1. trinickel silicide (Pm-3m): SevenNet-l3i5 (machine-learned potential) (remark: without LO-TO splitting) highest Γ-point phonon frequency 307 cm⁻¹
2. Ga2PSb (R3m), P = 8 GPa: PET-MAD-S 1.6 (machine-learned potential) (remark: without LO-TO splitting) highest Γ-point phonon frequency 393 cm⁻¹
3. lutetium hafnate pyrochlore: GGA-PBEsol (remark: without LO-TO splitting) highest Γ-point phonon frequency 810 cm⁻¹
4. AlGaB2As4 (P-42m), lattice parameters set to AlGaB2P4 values: GGA-PBEsol (remark: without LO-TO splitting) highest Γ-point phonon frequency 689 cm⁻¹
5. molybdenum disulphide, two-dimensional (2D) nanosheet, both in-plane lattice constants changed by +2.4%: GGA-PBEsol (remark: without LO-TO splitting) highest Γ-point phonon frequency 461 cm⁻¹
6. InTe, sheet: CHGNet 0.3.0 (machine-learned potential) (remark: without LO-TO splitting) highest Γ-point phonon frequency 167 cm⁻¹
7. Cd4S2SeTe (Pm): GGA-PBEsol (remark: without LO-TO splitting) highest Γ-point phonon frequency 268 cm⁻¹
8. Li2SiWO6 (P4/m): GGA-PBEsol (remark: without LO-TO splitting) highest Γ-point phonon frequency 932 cm⁻¹
9. Sn3SiC4 (P-43m), +1.5% biaxial strain in (001), no Poisson relaxation: GGA-PBEsol (remark: without LO-TO splitting) highest Γ-point phonon frequency 662 cm⁻¹
10. SrAl2ZrO6 (P4/mmm): MACE-MPA-0 (machine-learned potential) (remark: without LO-TO splitting) highest Γ-point phonon frequency 820 cm⁻¹
11. zinc-blende CdTe (F-43m), -1% uniaxial strain along [001]: Stillinger-Weber (force field) (remark: without LO-TO splitting) highest Γ-point phonon frequency 171 cm⁻¹ [measured: unstrained CdTe (F-43m): highest zone-centre phonon = 141 cm⁻¹ (Raman scattering)]
12. Ru3Ge (Pm-3m): LDA (remark: without LO-TO splitting) highest Γ-point phonon frequency 218 cm⁻¹